Computed values

Y6FeNi [P21/m], (031) surface
functional: r2SCAN
work function: 3.36 eV

Ga2ReN3 [P63/mmc, no. 194]
functional: r2SCAN
calculated band gap: 0.00 eV

Zn2SnSb2 [C2/m], (601) surface
functional: r²SCAN+rVV10
work function: 4.77 eV

InNbWN4 [P4122, no. 91]
functional: r2SCAN
volume: 12.3 Å³ per atom

perovskite InCrO3
functional: HSE06
mean altermagnetic splitting in HSE06: 0.023 eV

Pt2Al3Si (01-15) surface [R3m, no. 160]
functional: r2SCAN
surface energy: 1.45 J/m²

Mn2SnO6 [P42/mnm]
functional: r²SCAN+U
density: 5.88 g/cm³

IrBeAl [I4mm, no. 107]
functional: r2SCAN
bulk modulus: 203 GPa

RaTi2Sb2 [I4/mmm, no. 139]
functional: r2SCAN
shear modulus: 24 GPa
Young's modulus: 61 GPa

CoNiGaAs [Pmn21]
functional: r2SCAN
largest atomic moment: 0.58 μB
magnetisation: 0.00 T
size of the spin polarisation at Fermi level: 0.00 %
lead of parallel spins over the best other order: -7 meV per magnetic atom

BaLa3Y2ScHfO12 (1 1 -2) surface [P1, no. 1]
functional: r2SCAN
surface energy: 1.16 J/m²

CuMn2S3 [Ibam], (130) surface
functional: r2SCAN
work function: 5.86 eV

SnMo2O5 [P-1]
functional: r²SCAN+rVV10
net magnetic moment: 0.00 μB per atom

PdScTe3 [C2/m, no. 12]
functional: r²SCAN+rVV10
density: 6.80 g/cm³
energy above competing phases: 70 meV/atom
cohesive energy: 4.06 eV/atom
states at Fermi level: 0.42 per eV per atom

CuCl2 [I41/a]
functional: r²SCAN+U
net magnetic moment: 0.33 μB per atom

Sr2Ag2O3 [C2/m, no. 12]
functional: r2SCAN
net magnetic moment: 0.00 μB per atom

Li6ZnV3O3H6F23 [P3, no. 143]
functional: derived from DFT (r²SCAN)
band gap of the r2SCAN run from which G0W0 starts: 3.22 eV

lead difluoride [P41212, no. 92]
functional: r2SCAN
volume: 17.8 Å³ per atom
measured: PbF2 (Fm-3m): volume = 17.46 Å³/atom (diffraction)

FeNiSbAs (0 1 1) surface [P21/m, no. 11]
functional: r2SCAN
surface energy: 0.83 J/m²

nitrogen(IV) oxide [R-3, no. 148]
functional: HSE06
calculated band gap: 2.64 eV

CuRh2O3 [P3m1, no. 156]
functional: r²SCAN+U
net magnetic moment: 0.00 μB per atom

LiCrBO3(OH) [Cc, no. 9]
functional: r²SCAN+U
shear modulus: 119 GPa
Young's modulus: 294 GPa

SrMn3O4 [P63mc]
functional: r²SCAN+U
net magnetic moment: 0.00 μB per atom

TiPd2Zn [Fm-3m]
functional: PBEsol
formation energy: -0.59 eV per atom

RbSbO3 [Pn-3, no. 201]
functional: r2SCAN
net magnetic moment: 0.00 μB per atom

Cu2MgO4 [Fd-3m]
functional: r²SCAN+U
gain of the lowest order found, collinear or not, over the try's own: 0.0 meV per magnetic atom
gain of a non-collinear order with the crystal held: 0.0 meV per magnetic atom
gain of a non-collinear order over the lowest collinear one: 0.0 meV per magnetic atom
gain of a non-coplanar order over the lowest flat or collinear one: 0.0 meV per magnetic atom
lead of the lowest order, collinear or not, over parallel spins: 0.0 meV per magnetic atom
magnetisation with spins free to turn: 0.65 T

Y2Ge [I4/mmm, no. 139]
functional: r2SCAN
remark: the magnetic order is undecided
net magnetic moment: 0.15 μB per atom

MnFeB [Fddd, no. 70]
functional: r2SCAN
density: 7.09 g/cm³
cohesive energy: 4.91 eV/atom
states at Fermi level: 0.631 per eV per atom

ScPtGe3As9 [Pm, no. 6]
functional: r²SCAN+rVV10
density: 5.94 g/cm³
cohesive energy: 3.84 eV/atom
states at Fermi level: 0.134 per eV per atom

KAuSe2 [P4/mbm, no. 127]
functional: r²SCAN+rVV10
volume: 26.9 Å³ per atom
measured: volume = 27.16 Å³/atom (diffraction)

YNi2Au3 [Imm2, no. 44]
functional: r2SCAN
formation energy: -0.44 eV per atom

BaCoInO4 [P63]
functional: r²SCAN+U
formation energy: -1.89 eV per atom